Within r²SCANh, orthorhombic CdP2 is found to have a calculated smallest valence-to-conduction band separation at the same k-point of 2.42 eV, a calculated Eg (with SOC) of 2.11 eV, a crystal density of 4.14 g cm⁻³ and an energy above the convex hull of competing phases of -47 meV atom⁻¹. When it is measured, the density is 4.19 g/cm³ (α, single crystal, directly measured density). When CdP2 (P43212) is measured, the band gap is 2.02 eV (single crystal, 293 K) and the band gap is 2.06 eV (single crystal, 300 K). Zn2NiTi3O9 [No. 147] was studied in HSE, where its calculated smallest valence-to-conduction band separation at the same k-point equals 4.42 eV.